According to DFT (PBEsol), La₂Lu₂N₃F₃ [Pm, no. 6] has a computed E_gap of 1.16 eV.
At the optB88-vdW level, m-LaNbO₄ (-1.5% biaxial strain in the (001) plane) shows a volume of 13.9 Å^3/atom. Measurements on unstrained LaNbO4 (C2/c) find a volume of 13.95 Å³/atom (diffraction).
At the r2SCAN meta-GGA level, ordered Hf₀.₅Ti₀.₅Si [R3̄m, no. 166] shows an enthalpy of formation of -0.53 eV per atom.
According to PBE+D3(BJ), ordered WSe₁.₅S₀.₅ [Cm, no. 8] (-1.5% biaxial strain in the (100) plane) has a hole conductivity effective mass (directional harmonic mean) of 0.878 m_e, a strain energy Es of 6.980 meV/atom and a mean in-plane normal stress in the tension-positive convention of -3.881 GPa.
At the WC level, Ga₃As₂Sb [P3m1, no. 156] (on the lattice of In3As2Sb) shows an average DOS within approximately ±0.2 eV of the Fermi level of 0.066 states/eV per atom.
According to PBE+D3(BJ), WSTe [R3m, no. 160] (+1.5% shear strain between [0001] and [1-100]) has a min. optical phonon freq. at Γ (imag. as negative) of 152.0 cm^-1.
At the PET-OMAD-S (machine-learned potential) level, ordered ZrGa₁.₅Al₁.₅ [I4̄m2, no. 119] shows an elastic constant C44 of 71.74 GPa, a Poisson's ratio (Voigt–Reuss–Hill average) of 0.211, a polycrystalline longitudinal sound velocity of 5.698 km s⁻¹, a polycrystalline shear wave velocity of 3.449 km s⁻¹ and a Debye temperature derived from elastic moduli of 443.8 K.
According to DFT (PBEsol), Sr₂RuSnO₆ [I4/m, no. 87] (-1.6% biaxial strain in the (001) plane) has an a-axis lattice constant of 5.497 Å, a lattice constant c of 8.219 Å, a density ρ of 6.566 g cm⁻³, a mean nearest-neighbour (NN) spacing of 2.096 Å, a shortest Sn–neighbor distance in the first coordination shell of 2.026 Å and a longest Sn–X distance (X = first-shell neighbor) of 2.098 Å.
According to DFT (PBE), monoclinic AlNbO₄ [C2/m, no. 12] (+0.5% uniaxial strain along [001]) (remark: doubtful) has a hole conductivity effective mass (directional harmonic mean) of 2.931 m_e.
At the MACE-MPA-0 (machine-learned potential) level, KNbO₂S [P4mm, no. 99] shows an elastic constant C44 of 26.00 GPa, a Poisson's ratio (Voigt–Reuss–Hill average) of 0.287, a polycrystalline longitudinal sound velocity of 5.629 km s⁻¹, a polycrystalline shear wave velocity of 3.076 km s⁻¹ and a Debye temperature derived from elastic moduli of 379.2 K.
According to SevenNet-l3i5 (machine-learned potential), InTlTeSe [Ima2] has a volume of 32.7 Å^3/atom.
At the DFT (PBE) level, ordered CsGeCl₁.₅Br₁.₅ [Cm, no. 8] (remark: doubtful: it includes the strain energy of another functional's geometry) shows an enthalpy of formation of -1.26 eV per atom.